Computed values

L21 MnRh2Al, substitutional Ni impurity at the Mn site (NiMn), 1 in 8 by BEEF-vdW (remark: doubtful: it includes the strain energy of another functional's geometry) => energy of substitution 0.6 eV
ScPdSi in P31m by DFT-PBEsol => density of states within about 0.4 eV of the Fermi energy 0.534 states/eV per atom
TiV5Sb2 in P-4m2, neutral antisite Ti on the vanadium sublattice (Ti_V) (site 1 of 2), 32-atom cell, from the pure elements by DFT (LDA) (remark: doubtful: it includes the strain energy of another functional's geometry) => formation energy E_f -0.3 eV
α-Sb2Te3, substitutional Cr impurity at the Sb site (CrSb), 1 in 14 by r²SCAN+rVV10 => energy of substitution -0.6 eV
ZrTa2WC4(100) surface in I-4m2, 4.5 Å film by r²SCAN+SOC (remark: doubtful: it includes the strain energy of another functional's geometry) => surface formation energy 1.5 J/m2
CoPtNi2(100) surface in I4/mmm, 3.6 Å film by PBEsol+SOC => surface formation energy 2.5 J/m2
A15 V3Ge, substitutional Pd impurity at the Ge site (Pd_Ge), 1 in 8 by DFT-HSE06 => density of states within about 0.4 eV of the Fermi energy 0.727 states/eV per atom
Si by DFT-HSE06 => calculated band-gap energy 1.1 eV; vs measured: band gap 1.1 eV (diamond cubic)
W2N3 in Cm, neutral vacant N site (VN) (site 2 of 4), 30-atom cell by DFT-r2SCAN => density of states within about 0.4 eV of the Fermi energy 0.188 states/eV per atom
La2C2N4O in C2/c, substitutional Ca impurity at the La site (CaLa), 1 in 8 by DFT-HSE06 => calculated largest energy gap near the Fermi level 4.558 eV, calculated occupied-unoccupied gap 0.000 eV
HfMnInS3 in Cmcm, neutral Mn vacancy, 36-atom cell by DFT-HSE06 (remark: not the ground state) => density of states within about 0.4 eV of the Fermi energy 0.157 states/eV per atom, degree of spin polarisation around EF -87.07 %, total spin moment per cell 21 μ_B, max. atomic spin moment ms 4.155 μ_B
Nb3Se4 in P63/m, substitutional Br impurity at the Se site (BrSe) (6-fold site), 1 in 24 by GFN1-xTB (tight binding) => density of states within about 0.4 eV of the Fermi energy 0.978 states/eV per atom
Mg4CuIn in C2/c by DFT-PBEsol => bulk modulus 46 GPa
PtS in P42/mmc, substitutional Mo impurity at the Pt site (MoPt), 12.5% Mo by B1WC (remark: doubtful) => calculated largest energy gap near the Fermi level 0.490 eV, calculated occupied-unoccupied gap 0.490 eV; vs measured: undoped PtS (tetragonal, B17, P42/mmc): optical gap 0.8 eV (polycrystal)
Sc3AlTe6 in R-3 by DFT-r2SCAN => E_form -1.2 eV atom⁻¹
Ta4Mo3(0001) surface in R-3m, 13.1 Å film by DFT-PBEsol => surface formation energy 3.1 J/m2